- triclinic titanium oxide (Ti₅O₈) (space group P1, no. 1): DFT-HSE06 calculated energy band gap 0.87 eV
- orthorhombic molybdenum oxide (Mo₃O₈) (space group Cmmm, no. 65): r²SCAN+rVV10 calculated energy band gap 0.00 eV
- K4MnGa3O8(OH)4 (space group P1): DFT-r2SCAN calculated energy band gap 1.07 eV
- orthorhombic barium yttrium copper telluride (BaYCuTe₃) (space group Cmcm, no. 63): an optimally tuned hybrid with spin-orbit coupling calculated energy band gap 1.26 eV
- LiBa3RuO6 (space group R-3c): DFT-HSE06 calculated energy band gap 2.91 eV
- orthorhombic CaMg₂Pd intermetallic (space group Cmcm, no. 63): DFT-r2SCAN calculated energy band gap 0.00 eV
- YPO4 (space group P21/c): DFT-r2SCAN calculated energy band gap 6.40 eV [lab value: YPO4 (I41/amd): optical gap 8.55 eV (powder, 7 K, exciton peak in VUV luminescence excitation spectrum)]
- Na2Co(CO3)2 (space group R-3): r²SCAN+U calculated energy band gap 3.49 eV
- tetragonal H1 Li1 O1 (space group P4/nmm, no. 129): SCAN calculated energy band gap 4.79 eV
- orthorhombic strontium nitride (SrN₂) (space group Immm, no. 71): DFT-r2SCAN calculated energy band gap 0.26 eV
- rhombohedral Cs1 In1 O4 Si1 (space group R3, no. 146): r²SCANh calculated energy band gap 4.70 eV
- tetragonal copper zinc gallium sulfide (Cu₃Zn₂Ga₃S₈) (space group P4̄, no. 81): DFT-HSE06 calculated energy band gap 2.28 eV